Computed values

Q: What does LDA give for GaGeBi [R-3m, #166]?
A: The formation energy is 0.1 eV per atom.

Q: What does MACE-MPA-0 (machine-learned potential) give for La6MoO12 [R-3]?
A: The compression modulus is 117 GPa.

Q: What does PBEsol give for K3TaSeTe3 [R3m, #160] (uniaxial ε_[1-100] = +2.4%, ε⊥ = 0)?
A: The energy difference ΔE with respect to the unstrained lattice is 1.167 meV/atom and the σ (uniaxial, tension positive) is 0.416 GPa.

Task: estimate the N12 result for Cs2AgAuTe2 [P-6m2].
Answer: compression modulus 25 GPa

Task: estimate the SevenNet-0 (machine-learned potential) result for 2H-gold (-1% axial strain in the [11-20] direction).
Answer: energy difference ΔE with respect to the unstrained lattice 0.191 meV/atom and σ (uniaxial, tension positive) -0.351 GPa

Q: What does AM05 give for LiCrBr4 [I-4]?
A: The total magnetic moment per atom is 0.0 μ_B/atom.

Q: What does PET-MAD-S 1.6 (machine-learned potential) give for CsCdP [P4/nmm, #129] (remark: without LO-TO splitting)?
A: The highest-frequency Γ mode without LO–TO splitting is 234 cm-1.

Q: What does HSE06+BSE give for PNO [Cc, #9]?
A: The binding energy Eb of the lowest-energy direct exciton is 1.687 eV, the energy of the lowest optically active exciton is 5.793 eV and the index of refraction n at a wavelength of 589 nm accounting for electron-hole attraction is 1.824.

Q: What does r2SCAN give for Ba3SiSeS3O [R3m, #160]?
A: The formation energy is -2.2 eV per atom.

Task: estimate the PBEsol result for Al3As2Sb [P3m1, #156] (pressurized to 1 GPa) (remark: without LO-TO splitting).
Answer: highest-frequency Γ mode without LO–TO splitting 379 cm-1

Q: What does r2SCAN give for MnCo [Pmmn, #59] (in the unit cell of MnIr) (remark: doubtful)?
A: The frequency of the highest optical mode at Γ in the computed cell is 252.8 cm-1.

Task: estimate the PBEsol+SOC result for Co4Ni3Pt3Cu2 [I4/mmm, #139].
Answer: calculated energy band gap 0.0 eV

Task: estimate the PBEsol+D3(BJ) result for AgAlO2 [P63/mmc] (+3% uniaxial strain along [0001]).
Answer: energy difference ΔE with respect to the unstrained lattice 14.04 meV/atom and σ (uniaxial, tension positive) 13.65 GPa

Q: What does SevenNet-0 (machine-learned potential) give for cobalt monoxide (CoO) [P4_2/mmc, #131]?
A: The mean atomic volume is 12 Å^3/atom.
Experimentally, CoO (Fm-3m) has a volume of 9.65 Å³/atom (diffraction).

Q: What does rev-vdW-DF2 give for Zr2VCr [R-3m, #166] (remark: doubtful: it includes the strain energy of another functional's geometry)?
A: The formation energy is 0.2 eV per atom.

Q: What does PBEsol give for A15 Ti3Ir?
A: The mean density of states in a window of roughly ±0.2 eV centred on EF is 1.348 states/eV per atom.

Q: What does HSE06 give for Ba2Ti3O8 [C2/m, #12]?
A: The mean atomic volume is 14 Å^3/atom.

Q: What does mTASK give for BAl4Sb3As2 [R3m, #160]?
A: The mean density of states in a window of roughly ±0.2 eV centred on EF is 0.031 states/eV per atom.

Q: What does MACE-MPA-0 (machine-learned potential) give for La3In2Al [P-3m1] (remark: without LO-TO splitting)?
A: The highest-frequency Γ mode without LO–TO splitting is 181 cm-1.

Q: What does BEEF-vdW give for AuIn2AsTe2 [I-4m2] (remark: without LO-TO splitting)?
A: The highest-frequency Γ mode without LO–TO splitting is 187 cm-1.

Task: estimate the optB88-vdW result for Ta2PtPd [Cmmm, #65] (under biaxial strain of +1.5% in the (001) plane) (remark: without LO-TO splitting).
Answer: highest-frequency Γ mode without LO–TO splitting 182 cm-1

Task: estimate the PBEsol result for Mg3Cu2Se5 [R-3m, #166].
Answer: mean density of states in a window of roughly ±0.2 eV centred on EF 0.671 states/eV per atom

Q: What does r2SCAN give for thallium(I) hexafluorophosphate (TlPF6) [R-3m, #166] (under biaxial strain of -0.8% in the (0001) plane)?
A: The energy difference ΔE with respect to the unstrained lattice is 0.294 meV/atom and the direction-averaged in-plane stress σip (positive for tension) is -0.417 GPa.

Q: What does WC give for AgAuSn2 [P4/mmm, #123] (remark: without LO-TO splitting)?
A: The highest-frequency Γ mode without LO–TO splitting is 114 cm-1.